Calculated properties

Compound	Symmetry	Functional	Saturation magnetisation μ_0M_s [T]	DOS spin polarization at E_F [%]	measured
Fe2MnGe	F-43m	DFT (r2SCAN)	1.96	-33	Fe2MnGe (hexagonal DO19, P63/mmc): saturation moment per atom 1.255 μB (5 K, vibrating sample magnetometry)
Sr6Ga2Al	Immm	DFT (r2SCAN)	0.015	7	-